* HgMg3Te4 (space group Amm2), -2% uniaxial strain along [001]: GGA-PBEsol V/N 33.5 Å^3/atom
* Ga2Te2Se (space group I41md): LC-ωPBE (remark: doubtful: the cell is unstable against strain in DFT) bulk modulus B 27 GPa; vs measured: Ga2Te2Se (defect zincblende, periodic 2D vacancy structures, F-43m): bulk modulus 45 GPa (powder, 300 K, high-pressure X-ray diffraction in diamond anvil cell)
* WPt5 (space group P2/m, No. 10): GGA-PBEsol V/N 15.1 Å^3/atom
* Na2RuZnC6N6 (space group Fm-3m, No. 225): LDA average electron effective mass 0.76 m₀